Simulation summary

Crystal & Symmetry & Case & Theory & Remark & Result & experiment \\
\hline
NaHgSe & C2/m & - & MACE-MPA-0 (machine-learned potential) & doubtful: it relaxed to a cell whose proportions differ from the given one's by over 8% & frequency of the lowest Γ-point optical mode (negative values denote imaginary frequencies) 32.63 cm^-1 & - \\
Eu2CN2Cl2 & C2/m, no. 12 & - & PBEsol & - & bulk modulus K 49 GPa & - \\
AlNb2N & P63/mmc, no. 194 & -2.4% isotropic strain within the (10-10) plane & HSE06 & - & density of states N(E) averaged over approximately EF ± 0.2 eV 0.198 states/eV per atom; strain energy 18.64 meV atom⁻¹; mean biaxial stress (tension positive) -9.023 GPa & - \\
ordered Mg0.4Hg0.6S & I-4m2, no. 119 & - & HSE06 & - & E_form -0.74 eV/atom & - \\
SnCoMn2 & F-43m, no. 216 & - & OFR2 & - & net magnetization 1.90 μB/atom & saturation moment per atom 0.745 μB (polycrystal, 5 K, SQUID) \\
NiCuPt10 & P2/m, no. 10 & - & optB86b-vdW & - & density of states N(E) averaged over approximately EF ± 0.4 eV 1.113 states/eV per atom; spin polarization P close to the Fermi level -7.61 %; largest on-site spin moment 0.709 μ_B & - \\
Ba2Ag2O2Se & Immm & - & OFR2 & - & electron effective mass 0.22 m_e & - \\
ZnCa2O3 & Immm, no. 71 & - & LDA & - & calculated minimum direct energy gap 3.243 eV & - \\
TiInF6 & R-3 & - & r²SCAN & - & net magnetization 0.12 μB/atom & - \\
Al6Ge5 & R-3c, no. 167 & - & PBEsol & - & ΘD (elastic) 396.6 K & - \\
PtMnGe & P63/mmc, no. 194 & - & r²SCAN & without LO-TO splitting & maximum zone-center phonon frequency (no LO-TO splitting) 226 cm^-1 & - \\
Sc4As3N & Pm-3m, no. 221 & - & PBEsol & - & E_form -1.23 eV/atom & - \\